{"formula": "MgFeO2", "sg": "Pmmm, orthorhombic", "case": "+0.5% biaxial strain in the (001) plane", "xc": "PBEsol", "remark": "doubtful", "density of states within about 0.4 eV of the Fermi level [states/eV per atom]": 0.699}
{"formula": "rhombohedral elemental antimony", "sg": "R-3m, rhombohedral", "xc": "PBE", "remark": "doubtful", "density of states within about 0.4 eV of the Fermi level [states/eV per atom]": 0.144}
{"formula": "infinite-layer SrFeO2", "case": "spins alternating (001) planes", "xc": "PBE", "density of states within about 0.4 eV of the Fermi level [states/eV per atom]": 0.493, "largest spin moment on one atom [μB]": 2.927, "energy relative to the ferromagnetic start [meV per Fe atom]": 87.23, "measured": "SrFeO2 (P4/mmm): ordered moment 3.6 μB (for Fe, at 10 K, by neutron diffraction, on a powder)"}
{"formula": "CrMoN2", "sg": "P-3m1, trigonal", "case": "P-3m1 order with 25% unlike pairs", "xc": "PBE", "remark": "doubtful: the cells may differ in a second way, such as a distortion that only some of them made, so their differences needn't come from the stated change", "density of states within about 0.4 eV of the Fermi level [states/eV per atom]": 0.701, "energy relative to the Cc order [meV/atom]": -4.225}
{"formula": "ZrPt3Se8", "sg": "P2/m, monoclinic", "case": "at 4 GPa", "xc": "r2SCAN+rVV10", "density of states within about 0.4 eV of the Fermi level [states/eV per atom]": 0.236}
{"formula": "YFe3", "sg": "R-3m, rhombohedral", "xc": "PBE", "density of states within about 0.4 eV of the Fermi level [states/eV per atom]": 1.012, "spin polarisation near the Fermi level [%]": -18.13, "largest spin moment on one atom [μB]": 2.221, "measured": "ordered moment 1.77 μB (polycrystal, for Fe, 2 K, mean over Fe sites)"}
{"formula": "ordered TaSe1.75S0.25", "sg": "Cm, monoclinic", "xc": "PBEsol", "density of states within about 0.4 eV of the Fermi level [states/eV per atom]": 0.625}
{"formula": "MgCr4S8", "sg": "R3m, rhombohedral", "case": "+4.5% uniaxial strain along [11-20]", "xc": "LDA", "density of states within about 0.4 eV of the Fermi level [states/eV per atom]": 0.423, "spin polarisation near the Fermi level [%]": 87.54, "largest spin moment on one atom [μB]": 3.054}